According to r2SCAN+SOC, the (11-20) SrCuBi surface [#160] (film thickness 9.1 Å) has a calculated minimum direct band gap of 0.176 eV.

According to HISS, a sheet of LaI3 [Cmcm] (1 layer) has a calculated minimum direct band gap of 3.370 eV.

At the HSE06 level, the (100) KAuBr3 surface [#12] (film thickness 5.4 Å) shows a calculated minimum direct band gap of 1.260 eV.

At the LDA level, AuSbS2 [#2] shows a calculated minimum direct band gap of 1.270 eV.

At the HSE06 level, Rb2TeBr6 (rubidium hexabromotellurate(IV)) [#87] shows a calculated minimum direct band gap of 3.049 eV.

According to HSE06, the (010) InGa2Sb3 surface [#36] (film thickness 11.4 Å) has a calculated minimum direct band gap of 1.074 eV.

According to HISS, the (100) surface of Cs2TlVSe4 [I-42m] (12.7 Å film) has a calculated minimum direct band gap of 2.539 eV.

According to LDA, the (001) RbNaMgO2 surface [#15] (film thickness 9.3 Å) has a calculated minimum direct band gap of 1.668 eV.

At the HSE06 level, the (010) surface of Y2ScN3 [Immm] (7.1 Å film) shows a calculated minimum direct band gap of 1.217 eV.

According to LDA, the (10-10) Cd3S2Te surface [#186] (film thickness 11.1 Å) has a calculated minimum direct band gap of 0.597 eV.

At the PBEsol+D3(BJ) level, MgZnO2 [P-4m2] shows a calculated minimum direct band gap of 1.628 eV. Experimentally, MgZnO2 (alloy, P63mc) has a band gap of 4.5 eV (film).

At the HISS+SOC level, Sc2Ga3AlN6 [C2/m] shows a calculated minimum direct band gap of 3.586 eV.

According to r2SCAN+D3(BJ), the (100) facet of BaZnO2 (barium zinc oxide) [#33] (film thickness 9.5 Å) has a calculated minimum direct band gap of 1.939 eV.

At the r2SCAN+D3(BJ) level, a two-dimensional structure of TaMoSe3Te [#8] (number of layers: 1) shows a calculated minimum direct band gap of 0.263 eV.

According to r2SCAN+D3(BJ)-ATM, Sc6TeO12 [#148] has a calculated minimum direct band gap of 4.349 eV.

At the r2SCAN+rVV10 level, a two-dimensional structure of Ge2SeTe [#26] (number of layers: 1) shows a calculated minimum direct band gap of 1.040 eV.